DFT results

## tetragonal Cs3ZnCl5 [I4/mcm, No. 140], +3% uniaxial strain parallel to [110]
DFT-PBEsol results
atomic volume: 33.8 A^3/atom
experimental value: unstrained Cs3ZnCl5 (I4/mcm): volume = 34.39 Å³/atom (292 K, diffraction)

## orthorhombic Zr2GeSiO8 [Cmmm, No. 65]
rigid-ion Morse (force field) results
atomic volume: 10.8 A^3/atom